Simulation summary

Calculations on Ag2PbS4Si [I-42m] with r2SCAN yield a net magnetic moment μ of 0.00 μ_B/atom. Calculations on Ba2Cu2S5U [C2/m] with r2SCAN yield a net magnetic moment μ of 0.20 μ_B/atom. With r²SCAN+rVV10, we obtain for ordered CaMnSb0.5As1.5 [Pmn21] a net magnetic moment μ of 0.00 μ_B/atom. Calculations on CrNaO4P [P42/m] with r²SCAN+U yield a net magnetic moment μ of 0.00 μ_B/atom. With r²SCAN+rVV10, we obtain for CrNbO4 [I41md] a net magnetic moment μ of 0.00 μ_B/atom. Calculations on ClLiSe2Zr [P-3m1] with r²SCAN+rVV10 yield a net magnetic moment μ of 0.00 μ_B/atom. With r2SCAN, we obtain for potassium hexachlororhenate (K2ReCl6) [P21/c] a net magnetic moment μ of 0.00 μ_B/atom. Calculations on magnesium perchlorate (Mg(ClO4)2) [P-1] with r²SCAN+rVV10 yield a net magnetic moment μ of 0.00 μ_B/atom. With r2SCAN, we obtain for Mn2MoN4 [Fd-3m] a net magnetic moment μ of 1.11 μ_B/atom. Calculations on AlNi3Si [Pnma] with PBE yield a net magnetic moment μ of 0.00 μ_B/atom. With r2SCAN, we obtain for ZnTh2HfP2N8 [P1] a net magnetic moment μ of 0.00 μ_B/atom. With vdW-DF-cx, we obtain for BaMg4Sb2Sn [R-3m] a net magnetic moment μ of 0.00 μ_B/atom. With r²SCAN+U, we obtain for CrMoF5 [P-1] a net magnetic moment μ of 0.00 μ_B/atom. With r2SCAN, we obtain for BaCu2S2 [Pnma] a net magnetic moment μ of 0.00 μ_B/atom. Calculations on BaNiGe [Pnma] with r2SCAN yield a net magnetic moment μ of 0.00 μ_B/atom. Calculations on Ba3Cu2Li4S6 [I4/mmm] with r2SCAN yield a net magnetic moment μ of 0.00 μ_B/atom. Calculations on Cu6TaNbS8 [F-43m] with r2SCAN yield a net magnetic moment μ of 0.00 μ_B/atom. With PBE, we obtain for Ge2MgSm2 [P4/mbm] (remark: 4f moments left out) a net magnetic moment μ of 0.00 μ_B/atom. With PBE, we obtain for CeMgAg [P-62m] a net magnetic moment μ of 0.00 μ_B/atom. With r2SCAN, we obtain for GdSi8Th2Yb [P6/mmm] a net magnetic moment μ of 0.56 μ_B/atom. Calculations on SmRh2Ga7 [I4/mmm] with r2SCAN (remark: 4f moments left out) yield a net magnetic moment μ of 0.00 μ_B/atom. Calculations on Lu3O7Ta [Amm2] with r2SCAN yield a net magnetic moment μ of 0.00 μ_B/atom. Calculations on CdI2-type iron(II) bromide with r²SCAN+rVV10 yield a net magnetic moment μ of 0.00 μ_B/atom. When it is measured, the saturation moment per atom is 1.416 μB (in a saturating field, 4.2 K, magnetization above the metamagnetic transition at 3.15 T). With r2SCAN, we obtain for Os2SnTi [Fm-3m] a net magnetic moment μ of 0.00 μ_B/atom. With r²SCAN+rVV10, we obtain for TlOCl [Pmmn] a net magnetic moment μ of 0.00 μ_B/atom. Calculations on Fe2MnSi [P4/mmm] with PBE yield a net magnetic moment μ of 1.47 μ_B/atom. Experiment gives Fe2MnSi (Fm-3m) a saturation moment per atom of 0.625 μB (isothermal magnetization at 100 K). With r2SCAN, we obtain for CuKMn2P2 [I4/mmm] a net magnetic moment μ of 0.00 μ_B/atom. Calculations on Ni3Bi2S2 [Pmma] with r2SCAN yield a net magnetic moment μ of 0.00 μ_B/atom. With r2SCAN, we obtain for monoclinic silver orthovanadate a net magnetic moment μ of 0.00 μ_B/atom. Calculations on La2Mn7O10 [P-1] with r²SCAN+U yield a net magnetic moment μ of 0.00 μ_B/atom. Calculations on AsBiK [C2/m] with r²SCAN+rVV10 yield a net magnetic moment μ of 0.00 μ_B/atom. With r²SCAN+rVV10, we obtain for BCoMg [P4/nmm] a net magnetic moment μ of 0.00 μ_B/atom.